Formula, Symmetry, Case, Method, Remark, Result, experiment
ZrGeO4, I41/a, -, HSE06@PBE, -, theoretical band-gap energy 5.98 eV, -
In2AlGaMg2O8, Pm, -, r2SCAN+D4, doubtful: it includes the strain energy of another functional's geometry, InGaMgO4–InAlMgO4 mixing energy (R3m endmembers as reference) -0.832 meV/atom, -
Ti2FeNi3O8, C2/m, -, PBEsol, -, formation energy per atom -1.74 eV per atom, -
ordered TiSi0.5Ge0.5, C2/m, "(100) facet, 11.1 Å film", WC, -, DOS within ~0.2 eV of E_F 0.599 states/eV per atom, -
ordered SnS0.6Se1.4, Cm, -, PET-OMAD-S+D3(BJ) (machine-learned potential), -, lowest optical-branch frequency at the BZ center (negative for an imaginary mode) 37.16 cm⁻¹, -
ordered In1.5Ga0.5O3, R3, -, PBE, -, ρ_calc 6.827 g/cm³; avg. NN distance r_NN 2.077 Å; lattice parameter a 5.455 Å; lattice constant c 14.45 Å; average distance between In and its 6 nearest neighbours 2.219 Å; average distance between Ga and its 6 nearest neighbours 2.057 Å, -
W3Se4S2, -, two-dimensional crystal, LDA, -, ionization energy 5.51 eV, -
Pt2PbO4, P-1, -, PBEsol, -, lattice parameter a 5.560 Å; unit-cell parameter b 6.127 Å; lattice constant c 6.651 Å, "a = 6.116, b = 6.65, c = 5.55 Å (powder X-ray diffraction, on the paper's own axes)"
SnPb2CGe2, I-4m2, "(100) facet, 4.2 Å film", rev-vdW-DF2, -, theoretical band-gap energy 0.00 eV, -
Zr2PtNi, Amm2, -, PET-OMat-S (machine-learned potential), -, B_0 150 GPa, -
alpha-PbO, P4/nmm, "sheet, 5 layers", LDA (VWN), -, theoretical direct band gap 1.872 eV, "bulk PbO (P4/nmm): smallest direct gap 2.84 eV (300 K, optical absorption)"
Ga2SeS, R3m, "neutral S vacancy, 52-atom cell", PBE+D3(BJ), -, mean outward relaxation of the nearest neighbours around the defect -0.259 Å; max. displacement of host atoms 0.294 Å, -
NiFe, R-3m, "(11-20) facet, 6.3 Å film", r2SCAN, -, E_vac − E_F 4.06 eV, -
GeSi2, Cm, "arsenic-for-germanium substitution (site 4 of 4), 1 in 12", GFN1-xTB (tight binding), -, theoretical largest energy gap near the Fermi level 0.255 eV; theoretical energy gap between occupied and unoccupied states 0.000 eV, -
FeBiI, Pmn2_1, "(100) facet, 9.3 Å film", PBE, -, E_vac − E_F 4.17 eV, -
ordered Ga0.5Al0.5N, Pmn2_1, "tin-for-gallium substitution, 1 in 8", PBEsol, -, energy of substitution 3.27 eV, -
Sn4GeCSi10, Pm, -, PBEsol, doubtful: it includes the strain energy of another functional's geometry, formation energy per atom 0.22 eV per atom, -
ordered Ge1.5Si1.5N4, Imm2, "neutral nitrogen vacancy defect (site 3 of 4), 28-atom cell", LDA, doubtful, net spin magnetization integrated over the cell 0.004 μB; largest local spin magnetic moment μ_spin 0.000 μB, -
W2MoN3, P-6m2, "O substituting for N (next to 6 W), under +2% of biaxial strain in the (0001) plane, 1 in 12", PBEsol, -, lattice parameter a 2.901 Å; lattice constant c 8.532 Å; average nearest-neighbor distance at the 6-coordinate dopant site 2.277 Å; relative variation of the volume per atom 0.718 %, -
Li2FeCoP2, P-4m2, "Na substituting for Li, 1 in 8", LDA, -, DOS within ~0.4 eV of E_F 0.334 states/eV per atom, -
SnF4, I4/mmm, -, vdW-DF-cx, -, atomic volume 13.9 A^3/atom, volume 13.01 Å³/atom (diffraction)
TaZrN, -, "slab model of the (100) surface, about 8 Å thick, with Hf for the outermost Zr", PBEsol, -, DOS within ~0.2 eV of E_F 0.825 states/eV per atom, -
beta-SbO2, C2/c, -, SevenNet-l3i5 (machine-learned potential), -, atomic volume 13.7 A^3/atom, volume 12.66 Å³/atom (diffraction)
2H-lead iodide, P-3m1, "two-dimensional crystal, 4 layers", LDA, -, conduction band minimum below the vacuum level 4.01 eV, -
MgZn3S3Se, R3m, "(11-20) surface, 7.9 Å film", PBE, -, surface energy σ 0.37 J m⁻², -
gray tin (tin), -, "neutral copper interstitial defect, 32-atom cell", LDA, -, DOS within ~0.4 eV of E_F 0.160 states/eV per atom, -
CdI2-type magnesium iodide, P-3m1, -, LDA, -, atomic volume 31.5 A^3/atom, "volume 34.18 Å³/atom (150 K, diffraction)"
ordered Mg0.5Zn0.5O, P3m1, "neutral antisite zinc on the magnesium sublattice (site 2 of 2), 32-atom cell, from the pure elements", PET-MAD-S 1.6 (machine-learned potential), -, ΔE_f 2.40 eV, -
AuAl, P2_1/m, "(010) facet, 5.2 Å film", PBEsol, -, DOS within ~0.4 eV of E_F 0.320 states/eV per atom, -
scandium chloride, R-3, "two-dimensional crystal, 2 layers", LDA, -, hole effective mass (harmonic mean over directions) 0.831 mₑ, -
WMo2, -, "(010) film, about 9 Å thick ({110} on the underlying cubic axes), with Ru for the outermost Mo", vdW-DF, -, E_vac − E_F 4.57 eV, -
1H-CaAlSi, P-6m2, "(11-20) surface, 16.8 Å film", r2SCAN, -, E_vac − E_F 4.24 eV, -